Calculated properties

formula; symmetry; system; measured; method; remark; result
Ba2ZrTiO6; Pmm2; +1% isotropic strain within the (001) plane; -; rigid-ion Morse (force field); doubtful; volume 14.0 Å³ per atom
rhombohedral Sb; R-3m; -2.4% biaxial strain in the (0001) plane; -; PBEsol; doubtful: the k-mesh, or the interpolation on it, may be too coarse; density of states within about 0.2 eV of the Fermi level 0.189 states/eV per atom
Al2O3; C2/c; -; "Al2O3 (phase not stated): electronic permittivity = 3.1; Al2O3 (sapphire, R-3c): refractive index = 1.769 (at 589.3 nm, 293 K)"; PBEsol; -; "lowest optical phonon at the zone centre (negative if imaginary) 189.7 cm⁻¹; mean electronic relative permittivity 2.721; long-wavelength refractive index (mean over directions) 1.650"
NbN; Fm-3m; -; shear modulus = 165 GPa (Voigt average of elastic constants measured by neutron scattering), Young's modulus = 360 GPa (cubic, 298 K), C11 = 608 GPa (295 K, neutron scattering), C12 = 134 GPa (295 K, neutron scattering); r2SCAN; doubtful: the cell's symmetry or starting geometry may have kept it from a lower structure; "density of states within about 0.2 eV of the Fermi level 0.471 states/eV per atom; mean Fermi velocity 8.642 10⁵ m/s; shear modulus (Hill average) 139.2 GPa; Young's modulus (Hill average) 365.3 GPa; elastic constant C11 689.2 GPa; elastic constant C12 142.3 GPa"
Co3RuSiGe; Pm; -; -; PBE; -; "density of states within about 0.4 eV of the Fermi level 1.033 states/eV per atom; spin polarisation near the Fermi level -8.78 %; largest spin moment on one atom 0.634 μB"
Cu2As2O7; C2; -2% isotropic strain within the (100) plane; -; SevenNet-l3i5 (machine-learned potential); not the ground state; "energy relative to the unstrained cell 3.746 meV/atom; mean in-plane stress, positive in tension -2.308 GPa"
PdAl2; Fm-3m; -; -; EAM (force field); -; lowest optical phonon at the zone centre (negative if imaginary) 206.1 cm⁻¹
FeCoB2; P21/m; ε = +1.5% along [010], all other strain components zero; -; PBE; -; "mean distance to the nearest neighbour 1.967 Å; shortest distance from B to its first shell of neighbours 1.826 Å; longest distance from B to its first shell of neighbours 1.835 Å"
Na2NiTiO4; P2/m; +1.5% biaxial strain in (100), no Poisson relaxation; -; PBE; -; "mean distance to the nearest neighbour 2.111 Å; shortest distance from Ti to its first shell of neighbours 1.969 Å; longest distance from Ti to its first shell of neighbours 2.047 Å"
fcc Fe; -; -; Fe (Im-3m): longitudinal speed of sound = 5.94 km/s (polycrystal), transverse speed of sound = 3240 m/s (298 K, Armco iron), Debye temperature = 453 K (calorimetric, heat capacity Debye fit); PET-OMat-S (machine-learned potential); not the ground state; "longitudinal speed of sound in a polycrystal 5.155 km/s; transverse speed of sound in a polycrystal 3.328 km/s; elastic Debye temperature 499.3 K"
10H-ZnS; -; -; ZnS (β, F-43m): band gap = 3.6 eV (0 K); PBE0@PBE; -; calculated band gap 4.07 eV
BaCa2PbO; P4/mmm; +1% isotropic strain within the (100) plane; -; PBE; -; calculated band gap 0.00 eV
Nd2O3; P-3m1; +0.5% isotropic strain within the (0001) plane; unstrained Nd2O3 (P321): volume = 15.35 Å³/atom (diffraction); PET-OMat-S (machine-learned potential); -; volume 15.7 Å³ per atom
Y2AsPS8; I-4m2; -; -; SevenNet-l3i5 (machine-learned potential); -; lowest optical phonon at the zone centre (negative if imaginary) -47.46 cm⁻¹
LaCuOSe; P4/nmm; -; volume = 18.19 Å³/atom (diffraction); PET-OMAD-S+D3(BJ) (machine-learned potential); doubtful: it relaxed to a cell whose proportions differ from the given one's by over 8%; volume 16.5 Å³ per atom
Cr4ZnSiC2; P-6m2; -1.6% isotropic strain within the (0001) plane; -; PBE; -; density of states within about 0.2 eV of the Fermi level 0.703 states/eV per atom